First-principles data

According to PBEsol+D3(BJ), ordered In₀.₇₅Al₀.₂₅P₀.₅As₀.₅ in No. 156 has a cell volume per atom of 25.1 Å³ per atom.

According to r²SCAN, α-Ta has a cell volume per atom of 18.0 Å³ per atom. When it is measured, the volume is 18.01 Å³/atom (diffraction).

At the PBEsol level, Ru₂CuNiAl₄ in No. 99 shows a cell volume per atom of 12.8 Å³ per atom.

At the PBEsol level, Y₆WSe₁₂ in No. 148 shows a cell volume per atom of 25.5 Å³ per atom.

According to GFN1-xTB (tight binding), ordered Ge₀.₂₅Si₀.₇₅ in No. 115 has a cell volume per atom of 22.5 Å³ per atom.

According to PET-MAD-S 1.6 (machine-learned potential), ordered NbSn₁.₅Ge₀.₅ in No. 43 (+2.4% uniaxial strain along [001]) has a cell volume per atom of 21.5 Å³ per atom.

At the r2SCAN+rVV10 level, C₅H₅Br₂N in No. 29 (at 6 GPa) shows a cell volume per atom of 10.4 Å³ per atom. Measurements on C5H5Br2N (Pca21) at ambient pressure find a volume of 13.58 Å³/atom (297 K, diffraction).

According to HSE06, ordered In₀.₇₅Ga₀.₂₅As in No. 38 (+1.5% biaxial strain in the (001) plane) has a cell volume per atom of 29.0 Å³ per atom.

At the PBEsol level, FeNi₅As in No. 123 shows a cell volume per atom of 11.7 Å³ per atom.

At the PBEsol level, CaTiP₂O₈ in No. 12 (+2.4% biaxial strain in the (100) plane) shows a cell volume per atom of 12.6 Å³ per atom.

At the r²SCAN level, FeCoNi2B4 in Pm (-1.5% uniaxial strain along [100]) shows a cell volume per atom of 7.7 Å³ per atom.

At the r²SCAN level, ordered LiSn₀.₅Ge₀.₅S₂ in No. 8 shows a cell volume per atom of 21.6 Å³ per atom.

At the HSE06 level, PbGe₄SiN₈ in No. 82 (+1.6% uniaxial strain along [001]) shows a cell volume per atom of 11.8 Å³ per atom.

According to MACE-MPA-0 (machine-learned potential), Li₂BaGeO₄ in No. 121 has a cell volume per atom of 13.5 Å³ per atom.

According to vdW-DF-C09, Rh3IrAl4 in P4/mmm (at 2.5 GPa) has a cell volume per atom of 13.3 Å³ per atom.

At the r²SCAN level, ordered CdS₀.₂₅Te₀.₇₅ in No. 156 shows a cell volume per atom of 32.7 Å³ per atom.

According to r2SCAN+rVV10, Au₃TeO₃F₃ in No. 146 has a cell volume per atom of 15.6 Å³ per atom.

At the MS-PBEl level, LaFeSi₃ in No. 107 shows a cell volume per atom of 16.8 Å³ per atom.

At the MACE-MPA-0 (machine-learned potential) level, RbCoO6Br in P312 shows a cell volume per atom of 14.7 Å³ per atom.

According to SevenNet-l3i5 (machine-learned potential), VTaMoMn in P42/mmc has a cell volume per atom of 14.6 Å³ per atom.

At the PET-OMat-S (machine-learned potential) level, MgZrCoIn in No. 93 shows a cell volume per atom of 18.4 Å³ per atom.

According to HSE06, CsCaSbCl6 in P312 (-0.5% biaxial strain in the (0001) plane) has a cell volume per atom of 37.1 Å³ per atom.

According to MACE-MPA-0 (machine-learned potential), Sn4Ge2STe5 in P3m1 has a cell volume per atom of 30.3 Å³ per atom.

According to PBEsol, TaRuCoAl in No. 47 has a cell volume per atom of 13.6 Å³ per atom.

According to r²SCAN, BaPd₂S₄ in No. 11 has a cell volume per atom of 22.4 Å³ per atom.

At the rVV10 level, ordered TiSSe₀.₅Te₀.₅ in No. 6 shows a cell volume per atom of 22.9 Å³ per atom.

At the PBEsol level, Cs₃AlF₆ in No. 139 shows a cell volume per atom of 19.9 Å³ per atom. Experiment gives Cs3AlF6 (Fm-3m) a volume of 20.26 Å³/atom (diffraction).

According to EAM (force field), A15 Mo₃Al has a cell volume per atom of 16.5 Å³ per atom.

At the HSE06 level, Sn₃Mg₂Se₂Te₃ in No. 71 (-1.5% biaxial strain in the (001) plane) shows a cell volume per atom of 27.3 Å³ per atom.

At the r2SCAN+D4 level, C₉H₈BrNO₂ in No. 2 (at 4 GPa) shows a cell volume per atom of 8.6 Å³ per atom. Measurements on C9H8BrNO2 (P-1) at ambient pressure find a volume of 11.08 Å³/atom (296 K, diffraction).

At the LDA level, CsVCl₆ in No. 216 shows a cell volume per atom of 25.9 Å³ per atom.

According to PBEsol, Zr3TiC2Ga2 in P3m1 has a cell volume per atom of 15.8 Å³ per atom.